DFT results

r2SCAN+rVV10 gives an As dopant on a Si site (AsSi) in Co<sub>3</sub>Si [P6<sub>3</sub>/mmc, no. 194] (on 1 of 6 sublattice sites) an electronic density of states near the Fermi level (within about 0.4 eV) of 1.050 states/eV per atom.

r2SCAN-L predicts that CsCl-type ruthenium monosilicide has an electronic density of states near the Fermi level (within about 0.4 eV) of 0.152 states/eV per atom.

DFT-PBEsol gives Pd<sub>5</sub>PtGe<sub>3</sub> [Amm2, no. 38] an electronic density of states near the Fermi level (within about 0.4 eV) of 0.233 states/eV per atom, an isotropic shear modulus μ (Hill approximation) of 47.12 GPa, a VRH Young's modulus of 130.4 GPa, a largest normal-mode wavenumber at the simulation cell's Brillouin-zone center of 243.0 cm-1, a ΔH<sub>mix</sub> relative to Pt<sub>2</sub>Ge (P-62m) and Pd<sub>2</sub>Ge (P-62m) of -15.14 meV atom⁻¹ and an isotropic Poisson ratio (VRH) of 0.383.

DFT (LDA) gives a Ga dopant on a Ge site (GaGe) (next to 5 Ni and 4 Pt) in PtNi<sub>3</sub>Ge<sub>2</sub> [P4mm, no. 99] (Ga doping level: 25%) an electronic density of states near the Fermi level (within about 0.4 eV) of 0.355 states/eV per atom.

DFT (LDA) gives a vanadium dopant on a Nb site in Nb<sub>3</sub>S<sub>4</sub> [P6<sub>3</sub>/m, no. 176] (on 1 of 12 sublattice sites) an electronic density of states near the Fermi level (within about 0.4 eV) of 0.459 states/eV per atom.

rev-vdW-DF2 predicts that a Ti dopant on a Cu site (TiCu) in Cu<sub>3</sub>AsS<sub>4</sub> [P-43m, no. 215] (on 1 of 12 sublattice sites) (remark: doubtful: the average over energy may be far from the value at the Fermi level itself, and can even change the other way) has an electronic density of states near the Fermi level (within about 0.4 eV) of 0.399 states/eV per atom.

DFT-PBEsol predicts that MoPt<sub>4</sub>Ni<sub>3</sub> [C2/m, no. 12] (remark: doubtful: it relaxed to a cell whose proportions differ from the given one's by over 8%) has an electronic density of states near the Fermi level (within about 0.4 eV) of 1.350 states/eV per atom, a spin polarisation of the electronic states near the Fermi level of -9.85 % and a largest single-site spin moment (m<sub>max</sub>) of 0.272 Bohr magnetons.

DFT-HSE06 predicts that Ag substituting for Zn (site 1 of 2) in La4Zn3Si5 [P-6m2] (1 in 9) has an electronic density of states near the Fermi level (within about 0.4 eV) of 0.374 states/eV per atom.

optPBE-vdW gives a neutral Ta vacancy (VTa) in Ta<sub>4</sub>CoAl [P4/mcc, no. 124] (periodic cell with 24 atoms) an electronic density of states near the Fermi level (within about 0.4 eV) of 0.904 states/eV per atom.

rev-vdW-DF2 gives a Ta dopant on a W site (TaW) in SrWGaO<sub>5</sub> [C2/c, no. 15] (on 1 of 4 sublattice sites) an electronic density of states near the Fermi level (within about 0.4 eV) of 0.289 states/eV per atom.

DFT-HSE06 predicts that Pd<sub>7</sub>PtGe<sub>4</sub>Si<sub>4</sub> [Cm, no. 8] (near pair) has an electronic density of states near the Fermi level (within about 0.4 eV) of 0.211 states/eV per atom.

DFT-r2SCAN gives neutral antisite Y on the Pt sublattice (YPt) (12-fold site) in YPt<sub>3</sub>P [I4mm, no. 107] (periodic cell with 25 atoms) an electronic density of states near the Fermi level (within about 0.4 eV) of 0.398 states/eV per atom.

DFT-r2SCAN gives D019 Fe<sub>3</sub>Sn an electronic density of states near the Fermi level (within about 0.4 eV) of 0.542 states/eV per atom, a spin polarisation of the electronic states near the Fermi level of -31.29 % and a largest single-site spin moment (m<sub>max</sub>) of 2.794 Bohr magnetons. As measured, Fe3Sn (P63/mmc) has an ordered moment of 2.27 μB (single crystal, for Fe, 2 K, SQUID saturation magnetisation per Fe).

DFT-r2SCAN predicts that a W dopant on a Mn site (WMn) in B2 NiMn (W doping level: 6.25%) has an electronic density of states near the Fermi level (within about 0.4 eV) of 0.585 states/eV per atom, a spin polarisation of the electronic states near the Fermi level of -47.95 %, a M<sub>tot</sub> per cell of 72.61 Bohr magnetons and a largest single-site spin moment (m<sub>max</sub>) of 3.882 Bohr magnetons.

r2SCAN+SOC gives Sn substituting for Ga in CaAg2Ga2 [I4/mmm] (1 in 18) an electronic density of states near the Fermi level (within about 0.4 eV) of 0.460 states/eV per atom.

DFT-PBEsol predicts that a neutral Eu vacancy (VEu) in europium hexaboride [Pm-3m, no. 221] (periodic cell with 28 atoms) has an electronic density of states near the Fermi level (within about 0.4 eV) of 0.860 states/eV per atom, a spin polarisation of the electronic states near the Fermi level of 89.35 %, a M<sub>tot</sub> per cell of 19.65 Bohr magnetons and a largest single-site spin moment (m<sub>max</sub>) of 6.390 Bohr magnetons.